DFT results

- Al3AsSb2 (space group I-4m2, tetragonal): r2SCAN+D3(BJ) hole effective mass (harmonic mean over directions) 0.216 m0
- cubic InP (space group F-43m, cubic), +1% biaxial strain in the (111) plane: PET-OMat-S (machine-learned potential) ΔE vs. the undeformed cell 2.077 meV atom⁻¹, average in-plane stress (tensile positive) 1.236 GPa
- delafossite CuInO2 (space group R-3m, rhombohedral): PBEsol stiffness matrix element C44 17.58 GPa, highest Γ-point phonon frequency of the simulation cell 655.7 cm⁻¹, polycrystalline Poisson's ratio ν (Hill average) 0.375, longitudinal acoustic velocity (polycrystalline average) 5.361 km s⁻¹, transverse acoustic velocity v_T in polycrystalline form 2.397 km s⁻¹, elastic Debye temperature θ_D 336.6 K
- D022 TiAl3, at 9 GPa: PBEsol density of states within about 0.2 eV of the Fermi energy 0.406 states/eV per atom, average Fermi velocity 4.782 10⁵ m/s, intraband plasma frequency ω_p (isotropic average) 4.390 eV, intraband plasma frequency ω_p (E ∥ ab) 4.507 eV, c-axis Drude plasma frequency 4.145 eV, ρ_0λ averaged over transport directions 13.81 10⁻¹⁶ Ω m²
- antiperovskite Ti3InC: PET-OMat-S (machine-learned potential) (remark: without LO-TO splitting) maximum zone-center phonon frequency (no LO-TO splitting) 643 cm⁻¹
- cubic BAs, +2.4% uniaxial strain along [001], other dimensions held: GW (G₀W₀@PBE) calculated E_g^dir 3.954 eV [experiment: unstrained BAs (F-43m): smallest direct gap = 4.12 eV (298 K, ellipsometry)]
- Ti2CuAg (space group P4/mmm): vdW-DF E_form 0.05 eV per atom
- KNa3F4 (space group Pm-3m, cubic): optB88-vdW volume per atom 14.8 Å3/atom
- Ni3Ti2S2 (space group R-3m, rhombohedral): r²SCAN density of states within about 0.2 eV of the Fermi energy 0.805 states/eV per atom, shear modulus (VRH average) 58.43 GPa, Young's modulus (Voigt–Reuss–Hill average) 153.4 GPa, stiffness matrix element C11 191.9 GPa, stiffness matrix element C12 89.86 GPa, stiffness matrix element C13 103.4 GPa
- GaBP2 (space group P-4m2, tetragonal): PET-OMat-S (machine-learned potential) (remark: without LO-TO splitting) maximum zone-center phonon frequency (no LO-TO splitting) 660 cm⁻¹
- AuCu3-type YIn3 (space group Pm-3m), +0.5% biaxial strain in the (001) plane: PET-OMat-S (machine-learned potential) ΔE vs. the undeformed cell 0.242 meV atom⁻¹, average in-plane stress (tensile positive) 0.291 GPa
- rutile RuO2, on the lattice of RhO2: PBEsol density of states within about 0.2 eV of the Fermi energy 0.566 states/eV per atom, intraband plasma frequency ω_p (isotropic average) 3.669 eV, intraband plasma frequency ω_p (E ∥ ab) 3.647 eV, c-axis Drude plasma frequency 3.713 eV, ρ_0λ averaged over transport directions 11.53 10⁻¹⁶ Ω m², (ρλ)_ab 11.97 10⁻¹⁶ Ω m² [experiment: unstrained RuO2 (P42/mnm): plasma energy = 5.22 eV (Drude term of Drude-Lorentz fit, bulk), plasma energy = 3.16 eV (in the basal plane, reflectivity)]
- cristobalite-type BPO4, at 4.5 GPa: PW91 (remark: doubtful) hole effective mass (harmonic mean over directions) 2.179 m0
- YAlNAs (space group P3m1, trigonal): PBEsol electron effective mass m* 0.83 m0
- Nb (space group Im-3m): MS2 volume per atom 18.1 Å3/atom [experiment: volume = 17.98 Å³/atom (diffraction)]
- BeHgS2 (space group P-4m2, tetragonal): revPBE+D3(BJ) hole effective mass (harmonic mean over directions) 0.339 m0
- Zr2Ag (space group I4/mmm, tetragonal), +1.5% biaxial strain in the (001) plane: EAM (force field) (remark: doubtful: it relaxed to a cell whose proportions differ from the given one's by over 8%) ΔE vs. the undeformed cell 0.443 meV atom⁻¹, average in-plane stress (tensile positive) 0.212 GPa
- CuSe2 (space group Pnnm, orthorhombic): PBEsol volume per atom 18.9 Å3/atom [experiment: volume = 19.43 Å³/atom (diffraction)]
- CdZnS2 (space group P-4m2, tetragonal), -1.2% biaxial strain in the (001) plane: RPBE volume per atom 23.5 Å3/atom
- WMoN2 (space group P3m1, trigonal): PET-OMat-S (machine-learned potential) (remark: without LO-TO splitting) maximum zone-center phonon frequency (no LO-TO splitting) 670 cm⁻¹
- MgZnO2 (space group P-6m2, hexagonal), +2% uniaxial strain along [1-100], other dimensions held: PBEsol (remark: without LO-TO splitting) maximum zone-center phonon frequency (no LO-TO splitting) 483 cm⁻¹
- B2NAs (space group P-4m2, tetragonal): revTPSS volume per atom 9.5 Å3/atom
- hexagonal Li3P (space group P63/mmc): PBE+D3(BJ) hole effective mass (harmonic mean over directions) 0.648 m0
- zinc-blende AlP (space group F-43m): HSE06@PBE calculated bandgap 2.30 eV [experiment: band gap = 2.45 eV (zincblende, 298 K, indirect)]